Simulation summary

Within DFT-LDA, the chromium tungsten antimonide Cr₃WSb₈ (P422) (-1.2% isotropic strain within the (110) plane) is found to have a net spin moment of 0.60 μB per atom.

SbCrF₆ (R3̄) was studied in PBEsol+U, where its net spin moment equals 0.38 μB per atom.

Within rVV10, FeNiPd₇ intermetallic (Fmm2) is found to have a net spin moment of 0.70 μB per atom.

Within PBEsol+SOC, Co₃PtNi₂ intermetallic (P3m1) is found to have a net spin moment of 1.12 μB per atom.

Within r2SCAN meta-GGA, Ni3In (Pm-3m) is found to have a net spin moment of 0.23 μB per atom.

Fe₅Ga intermetallic (Cmmm) (ε_biax = +1.6% in the (001) plane, all other strains zero) was studied in r2SCAN meta-GGA, where its net spin moment equals 2.22 μB per atom.

Within HSE06 hybrid DFT, Fe₂Pd₂Al intermetallic (R3̄m) is found to have a net spin moment of 1.34 μB per atom.

Within optB86b-vdW, FePt4 (C2/m) is found to have a net spin moment of 0.70 μB per atom.

CoWMo6 (C2/m) was studied in r2SCAN meta-GGA (remark: not the ground state), where its net spin moment equals 0.28 μB per atom.

Ta₂CrRh₉ intermetallic (P3̄m1) was studied in r2SCAN+rVV10, where its net spin moment equals 0.16 μB per atom.

Within DFT-LDA, ScTi intermetallic (P3̄m1) (4:4 superlattice) is found to have a net spin moment of 0.00 μB per atom.

Nb3Fe (Fm-3m) (on the lattice of Nb3Ru) was studied in r2SCAN meta-GGA, where its net spin moment equals 0.35 μB per atom.

Within BLYP, L12 Fe₃Ge (+0.8% isotropic strain within the (001) plane) is found to have a net spin moment of 1.62 μB per atom. When unstrained Fe3Ge (cubic L1_2 (ε1), Pm-3m) is measured, the saturation moment per atom is 1.65 μB (0 K).

Within DFT (PBEsol), VPd₃ intermetallic (Pm3̄m) (+1.5% [111] uniaxial strain) (remark: not the ground state; doubtful) is found to have a net spin moment of 0.30 μB per atom.

CsRbNiO2 (Cmcm) was studied in BEEF-vdW, where its net spin moment equals 0.40 μB per atom.

β-cobalt(II) pyroarsenate (at p = 10 GPa) was studied in HSE06 hybrid DFT, where its net spin moment equals 0.55 μB per atom.

NbFeIr₆ intermetallic (P6̄m2) was studied in AM05 (remark: not the ground state), where its net spin moment equals 0.36 μB per atom.

α-O (C2/m) (at 3 GPa) was studied in rev-vdW-DF2, where its net spin moment equals 1.00 μB per atom.

Y₂Mn₂CSi₂ (C2/m) (at p = 1.5 GPa) was studied in DFT (PBEsol), where its net spin moment equals 0.13 μB per atom.

CrCu₃ intermetallic (Pm3̄m) was studied in DFT (PBEsol) (remark: not the ground state), where its net spin moment equals 1.03 μB per atom.

Within DFT (PBEsol), Ni5In (Cmmm) is found to have a net spin moment of 0.22 μB per atom.

the europium iridium germanide EuIrGe₂ (R3̄m) was studied in WC, where its net spin moment equals 1.67 μB per atom.

Within PBEsol+SOC, diiron silicide (P3̄m1) (ε_biax = +1% in the (0001) plane, all other strains zero) is found to have a net spin moment of 0.67 μB per atom.

Within AM05, the manganese gallium germanide MnGaGe (P4/nmm) (-0.8% [100] uniaxial strain) is found to have a net spin moment of 0.56 μB per atom. In the lab, unstrained MnGaGe (P4/nmm) shows a saturation moment per atom of 0.5533 μB (4.2 K, saturation magnetization).

Within rMS-RPBEl, the iron indium boride Fe₂InB₂ (Cmmm) (with the lattice vectors of Fe₂AlB₂) is found to have a net spin moment of 0.55 μB per atom.

Within DFT-LDA, V3S3SeTe2 (Cm) (on the lattice of Mo3S3SeTe2) is found to have a net spin moment of 0.00 μB per atom.

Within r2SCAN meta-GGA, the barium lanthanum ruthenium oxide Ba₂LaRuO₆ (R3̄) (remark: not the ground state) is found to have a net spin moment of 0.30 μB per atom.

the strontium palladium manganese silicide SrPdMnSi₂ (F222) was studied in DFT (PBEsol), where its net spin moment equals 0.52 μB per atom.

Within DFT (PBEsol), the lanthanum iron zinc oxide La₂FeZnO₆ (R3̄) (at p = 15 GPa) is found to have a net spin moment of 0.20 μB per atom.

Within r2SCAN meta-GGA, corundum V2O3 (R-3c) (+2% biaxial strain in the (11-20) plane) is found to have a net spin moment of 0.80 μB per atom.

Within SCAN, Ni₂PtCo intermetallic (P4/mmm) is found to have a net spin moment of 1.05 μB per atom.

Within HSE06 hybrid DFT, TiCoGe (P-62m) (+3.6% biaxial strain in the (0001) plane) is found to have a net spin moment of 0.54 μB per atom.